When Ir (Fm-3m) is measured, the bulk modulus is 370 GPa (polycrystal, 298 K). Within DFT (LDA), fcc iridium is found to have a K<sub>0</sub> of 404 GPa. Al4Te2SeS (P3m1) (+1.5% biaxial strain in the (0001) plane) was studied in B3PW91, where its calculated energy band gap equals 1.88 eV. rhombohedral Hg<sub>2</sub>BiCl (R3m) was studied in MACE-MPA-0 (machine-learned potential), where its cell volume per atom equals 36.8 Å³ per atom. Experiment gives unstrained Zn (P63/mmc) a volume of 15.21 Å³/atom (diffraction). Within DFT-PBE, hcp zinc (P6<sub>3</sub>/mmc) (+1% axial strain in the [0001] direction) is found to have a cell volume per atom of 15.5 Å³ per atom. trigonal CrTi<sub>2</sub>N<sub>3</sub> (P-3m1) was studied in DFT-PBE, where its heat of formation equals -1.30 eV atom⁻¹. orthorhombic Al<sub>2</sub>AsSb (Pmn2<sub>1</sub>) was studied in DFT (LDA), where its K<sub>0</sub> equals 64 GPa. Within DFT-PBE, HfZr3N4 (P4/mmm) (+2.4% biaxial strain in the (001) plane) is found to have a cell volume per atom of 12.5 Å³ per atom. hexagonal InGaSe<sub>2</sub> (P-6m2) was studied in PBE+D3(BJ) (remark: without LO-TO splitting), where its highest-frequency Γ mode without LO–TO splitting equals 288 1/cm. Within DFT-PBEsol, Hf4Ni7Ge6 (Im-3m) (-0.8% uniaxial strain along [001]) is found to have a calculated energy band gap of 0.00 eV. Within PBE+D3(BJ), monoclinic ZrPtAs<sub>2</sub>Cl<sub>2</sub> (P2/m) (pressurized to 1.5 GPa) is found to have a density of electronic states g(E) within roughly 0.2 eV on either side of the Fermi level of 0.387 states/eV per atom. Within MACE-MPA-0 (machine-learned potential), Sr2NbSnO6 (P4/m) is found to have a frequency of the lowest Γ-point optical mode (negative values denote imaginary frequencies) of 24.49 1/cm. tetragonal Zn<sub>2</sub>STe (P-4m2) ((001) plane strained biaxially by -2%) was studied in DFT-PBE, where its strain perpendicular to the (001) plane equals 2.185 %. orthorhombic K<sub>2</sub>TaNbO<sub>6</sub> (Amm2) ((001) in-plane biaxial strain of +1.5%, no out-of-plane cell relaxation) was studied in DFT-PBEsol, where its strain energy per atom equals 8.023 meV per atom and its direction-averaged in-plane stress σ<sub>ip</sub> (positive for tension) equals 6.850 GPa. Within DFT (LDA), orthorhombic In<sub>3</sub>Al<sub>2</sub>P<sub>2</sub>Sb<sub>3</sub> (Imm2) is found to have a heat of formation of -0.15 eV atom⁻¹. hexagonal HfSiO<sub>4</sub> (hafnium orthosilicate) (P-6m2) ((0001) plane strained biaxially by -4.5%) was studied in DFT-PBEsol, where its strain perpendicular to the (0001) plane equals 5.377 %. orthorhombic Ba<sub>2</sub>SnO<sub>4</sub> (barium orthostannate) (Pnma) was studied in DFT-r2SCAN, where its calculated energy band gap equals 3.52 eV. A sheet of WTe2 (+2% biaxial strain in its plane) was studied in DFT-PBE, where its work function Φ equals 4.46 eV. Within DFT-PBE, tetragonal LuCo<sub>2</sub>GeSi (I4mm) is found to have a ρ of 8.830 g/cc, a ⟨d<sub>NN</sub>⟩ of 2.416 Å, a lattice constant a of 3.876 Å, a length of lattice vector c of 9.854 Å and a mean Lu-site bond distance (CN = 22) of 3.274 Å. As measured, unstrained KTaO3 (Pm-3m) has an electronic permittivity of 4.592. As measured, unstrained KTaO3 (cubic perovskite, Pm-3m) has a refractive index of 2.24 (at 633 nm, 298 K). cubic potassium tantalum oxide ((001) plane strained biaxially by -3.6%) was studied in DFT-PBEsol, where its frequency of the lowest Γ-point optical mode (negative values denote imaginary frequencies) equals -196.6 1/cm, its mean clamped-ion dielectric constant equals 5.431, its n<sub>∞</sub> (orientational average) equals 2.331 and its optical birefringence (extraordinary minus ordinary) equals 0.027. A sheet of BiSbTe3 (-1% biaxial strain in its plane) was studied in DFT-PBEsol, where its electron effective mass equals 0.09 mₑ. Within DFT (LDA), monoclinic Ti<sub>2</sub>RuCu (P2<sub>1</sub>/m) is found to have a mean Ru-site bond distance (CN = 4) of 2.455 Å. HfNb4C2N3 (R3m) (at 8 GPa) was studied in DFT-PBEsol, where its lattice constant a equals 3.107 Å, its length of lattice vector c equals 38.20 Å, its ρ equals 9.612 g/cc, its ⟨d<sub>NN</sub>⟩ equals 2.184 Å, its shortest N–neighbor distance in the first coordination shell equals 2.166 Å and its d<sub>max</sub> from N to its first coordination shell equals 2.236 Å. Within SevenNet-0 (machine-learned potential), Ag2ZnSiS4 (I-42m) is found to have a K<sub>0</sub> of 51 GPa. Within optB86b-vdW, trigonal Ge<sub>2</sub>SbGaTe<sub>5</sub> (P3m1) is found to have a density of electronic states g(E) within roughly 0.2 eV on either side of the Fermi level of 0.341 states/eV per atom.